| Compound | Space group | Case | measured | Theory | Remark | Result |
|---|---|---|---|---|---|---|
| ordered GaP0.2As0.8 | R3m | +0.5% (0001) biaxial strain | - | GFN1-xTB (tight binding) | - | volume 23.9 Å³ per atom |
| NbAg2 | I4/mmm | at 9 GPa | - | LDA | - | density of states within about 0.2 eV of the Fermi level 0.650 states/eV per atom; mean Fermi velocity 5.787 10⁵ m/s |
| HfSi5C6 | P3m1 | - | - | PET-OMat-S (machine-learned potential) | - | volume 11.4 Å³ per atom |
| SnSi5Ge6 | Cm | uniaxially strained by -2.4% along [100] | - | PBE | - | energy relative to the unstrained cell 6.043 meV/atom; uniaxial stress, positive in tension -3.417 GPa |
| LuYAl2O6 | P4/mmm | at 8 GPa | - | r2SCAN | - | volume 9.5 Å³ per atom |
| ordered CoGe0.625Si0.375 | R3 | - | - | SevenNet-0 (machine-learned potential) | - | elastic constant C44 55.66 GPa; Poisson's ratio (Hill average) 0.338; longitudinal speed of sound in a polycrystal 5.529 km/s; transverse speed of sound in a polycrystal 2.734 km/s; elastic Debye temperature 400.8 K |
| MoCrSb4 | P2/m | -1% (001) biaxial strain | - | PET-OMat-S (machine-learned potential) | - | energy relative to the unstrained cell 1.898 meV/atom; mean in-plane stress, positive in tension -1.326 GPa |
| InGa3N3Sb | Pmm2 | - | - | r2SCAN | - | density of states within about 0.2 eV of the Fermi level 0.125 states/eV per atom |
| delta-TiCu | P4/mmm | - | TiCu (P4/nmm): formation enthalpy -22.2 kJ/mol (powder, calorimetry) | PBE | doubtful: it includes the strain energy of another functional's geometry | formation energy -0.03 eV per atom |
| ordered Ge0.25Si0.75O2 | C2/m | uniaxially strained by +2% along [001] | - | rigid-ion Morse (force field) | - | volume 8.7 Å³ per atom |
| In2BAs3 | P3m1 | - | - | PBE | - | density of states within about 0.2 eV of the Fermi level 0.071 states/eV per atom; shear modulus (Hill average) 24.45 GPa; Young's modulus (Hill average) 64.27 GPa; elastic constant C11 78.88 GPa; elastic constant C12 45.34 GPa; elastic constant C13 35.15 GPa |
| RuCoPdNi | Pmmm | - | - | PBE | - | volume 13.0 Å³ per atom |
| TiHfCN | Cm | -0.75% uniaxial strain along [010] | - | PET-OMAD-S (machine-learned potential) | - | volume 10.7 Å³ per atom |
| SnO | - | nanosheet | - | r2SCAN | - | lattice constant a 3.777 Å; mean distance to the nearest neighbour 2.225 Å; height between the outermost atoms 2.354 Å; shortest distance from O to its first shell of neighbours 2.225 Å; longest distance from O to its first shell of neighbours 2.225 Å |
| Hf2ZrNbO8 | P-4m2 | uniaxially strained by +1.5% along [110] | - | r2SCAN | - | energy relative to the unstrained cell 3.098 meV/atom; uniaxial stress, positive in tension 6.266 GPa |
| ZrTaCSi | R3m | - | - | SevenNet-0 (machine-learned potential) | - | volume 15.1 Å³ per atom |
| Cr4AlSnC2 | P-6m2 | - | - | PET-OMat-S (machine-learned potential) | - | elastic constant C44 51.43 GPa |
| AgAlSSe | R3m | -3% (0001) biaxial strain | - | PET-OMAD-S+D3(BJ) (machine-learned potential) | - | energy relative to the unstrained cell 8.849 meV/atom; mean in-plane stress, positive in tension -2.100 GPa |
| TiSe | P63/mmc | - | - | PBEsol | - | density of states within about 0.4 eV of the Fermi level 0.613 states/eV per atom |
| IrCoAl2 | Fm-3m | +2% uniaxial strain along [111] | - | PBE | - | calculated band gap 0.00 eV |
| ZrTi3N4 | I4/mmm | - | - | PW91 | - | density of states within about 0.4 eV of the Fermi level 0.429 states/eV per atom |
| GeSi5 | Imm2 | uniaxial [001] strain of +3%, laterally clamped | - | GFN1-xTB (tight binding) | - | lowest optical phonon at the zone centre (negative if imaginary) 103.8 cm⁻¹ |
| Ti8CN3 | P2/m | uniaxially strained by +4.5% along [010] | - | GFN1-xTB (tight binding) | doubtful: it relaxed to a cell whose proportions differ from the given one's by over 8% | volume 12.6 Å³ per atom |
| ordered Sn0.5Ge0.25Si0.25 | Pmm2 | - | - | PBE | - | lattice constant a 4.287 Å; lattice constant b 4.342 Å; lattice constant c 6.182 Å; density 4.880 g/cm³; mean distance to the nearest neighbour 2.586 Å; shortest distance from Si to its first shell of neighbours 2.519 Å |